Simulation summary

revPBE gives Zr2InC MAX phase a G (polycrystalline average) of 81.0 GPa, a polycrystalline Young's modulus E of 196 GPa, an orientation-averaged Poisson's ratio of 0.212, an elastic constant C11 of 243 GPa, an elastic constant C12 of 59.2 GPa and an elastic constant C13 of 53.6 GPa.
Experimentally, NaAsS2 (P21/c) has a volume of 23.13 Å³/atom (diffraction). PBEsol predicts that NaAsS2 [P21/c] has an atomic volume of 22.6 A^3/atom.